Simulation summary

Calculations on Ti3TaNb2W3Al3 in Imm2 with r²SCAN yield a longest Ta bond length in the first coordination shell of 2.774 Å.

Calculations on ScV5 in Cmmm with GGA-PBEsol yield a density of states within about 0.2 eV of the Fermi energy of 1.548 states/eV per atom, a Voigt–Reuss–Hill shear modulus of 22.57 GPa, an E_VRH of 64.32 GPa, a ν_VRH of 0.425, a longitudinal acoustic velocity (polycrystalline average) of 5.456 km s⁻¹ and a polycrystalline shear wave velocity of 1.973 km s⁻¹.

With GGA-PBEsol, we obtain for Cu2GaAlSe3S in P1 (remark: doubtful) a relative permittivity εr (electronic contribution, averaged over directions) of 9.380 and a zero-frequency electronic refractive index (directional average) of 3.063.

Calculations on Rb4HCl2Br in P2/m (+1% axial strain in the [100] direction) with PBEsol+D3(BJ) yield a strain-induced change in total energy of 0.100 meV atom⁻¹ and a uniaxial stress (tension positive) of 0.150 GPa.

With PET-OMat-S (machine-learned potential), we obtain for MgZn5S3Se3 in P3m1 a formation energy per atom of -0.85 eV atom⁻¹.

Calculations on LaTi2InC in P4/mmm (at the lattice parameters of LaTi2AlC) with r²SCAN (remark: doubtful: the cells may be in different spin or electronic states, so their differences needn't come from the stated change; without LO-TO splitting) yield a highest phonon wavenumber at q = 0 (without LO–TO splitting) of 526 cm^-1.

With optB88-vdW, we obtain for Ru2Ir in P-6m2 a density of states within about 0.2 eV of the Fermi energy of 0.866 states/eV per atom.

With HSE06, we obtain for Cd6Te5Se in Cm ((010)-plane biaxial strain: +1.5%) a longest Se bond length in the first coordination shell of 2.734 Å and an out-of-plane strain normal to (010) of -1.355 %.

With HSE06, we obtain for Mg2TiO4 in P-3m1 a lattice parameter a of 6.010 Å, a lattice constant c of 5.076 Å, a crystal density of 3.357 g/cm^3 and an average distance from each atom to its closest neighbor of 1.881 Å. When Mg2TiO4 (cubic, Fd-3m) is measured, the density is 3520 kg/m³, or 3.52 g/cm³.

Calculations on In2BiSe in R-3m with optB86b-vdW yield a formation energy per atom of -0.17 eV atom⁻¹.

Calculations on Ni2SeO in Fmmm with r²SCAN yield a crystal density of 6.399 g/cm^3, an average distance from each atom to its closest neighbor of 2.054 Å, a lattice parameter a of 6.193 Å, a cell length b of 6.294 Å, a lattice constant c of 11.31 Å and an average distance between O and its 4 nearest neighbours of 2.023 Å.

With r2SCAN+D3(BJ), we obtain for CaO4Br2 in Ccce (remark: doubtful) an electron effective mass m* of 0.75 m0.

Calculations on Mg2HfZn3 in P4/mmm with PET-MAD-S 1.6 (machine-learned potential) yield a lowest zone-centre optic mode frequency (negative when imaginary) of 87.13 cm^-1.

Calculations on CdGa2S4 in P-42m with LDA (remark: doubtful) yield a hole effective mass (harmonic mean over directions) of 0.798 m0. Experiment gives CdGa2S4 (I-4) a hole mass of 0.59 m_e (single crystal, 10 K, analysis of measured exciton spectra).

Calculations on ordered In0.2Ga0.8As in I-4m2 (at the lattice parameters of InGa4P5) with GGA-PBEsol (remark: without LO-TO splitting) yield a highest phonon wavenumber at q = 0 (without LO–TO splitting) of 303 cm^-1.

With GGA-PBEsol, we obtain for Y2ScPt6Pd3 in C2/m a formation energy per atom of -0.96 eV atom⁻¹.

Calculations on NbAu5 in Cmmm with mBEEF (remark: doubtful: the average over energy may be far from the value at the Fermi level itself, and can even change the other way) yield a density of states within about 0.2 eV of the Fermi energy of 0.744 states/eV per atom.

With MS-B86bl, we obtain for Pb7Sn3 in C2/m (+2% biaxial strain in the (001) plane) a density of states within about 0.2 eV of the Fermi energy of 0.488 states/eV per atom.

With SevenNet-l3i5 (machine-learned potential), we obtain for anatase-type SnO2 in I41/amd a ΔE relative to Pnma of -73.50 meV atom⁻¹.

Calculations on AuPbAs in R3m with PET-MAD-S 1.6+D3(BJ) (machine-learned potential) yield a formation energy per atom of 0.21 eV atom⁻¹.

Calculations on TiNbRu in I4mm with LDA yield a density of states within about 0.2 eV of the Fermi energy of 0.423 states/eV per atom and a mean magnitude of the group velocity on the Fermi surface of 5.609 10⁵ m/s.

Calculations on Sc2AlN3 in I4/mmm (+0.75% axial strain in the [001] direction) with HSE06 yield a lattice parameter a of 3.104 Å, a lattice constant c of 13.09 Å, a crystal density of 4.184 g/cm^3, an average distance from each atom to its closest neighbor of 2.098 Å, a shortest center-to-vertex distance in the Al coordination polyhedron of 2.079 Å and a longest Al bond length in the first coordination shell of 2.195 Å.

Calculations on TlAuI2 in C2/m with r²SCAN yield a lowest zone-centre optic mode frequency (negative when imaginary) of 26.55 cm^-1, a relative permittivity εr (electronic contribution, averaged over directions) of 5.096 and a zero-frequency electronic refractive index (directional average) of 2.257.

With PET-OMat-S (machine-learned potential), we obtain for La2Ni2Sn in Immm a Voigt–Reuss–Hill shear modulus of 18.29 GPa, an E_VRH of 50.47 GPa, a ν_VRH of 0.379, a longitudinal acoustic velocity (polycrystalline average) of 3.524 km s⁻¹, a polycrystalline shear wave velocity of 1.553 km s⁻¹ and a Debye temperature from elastic constants of 184.9 K.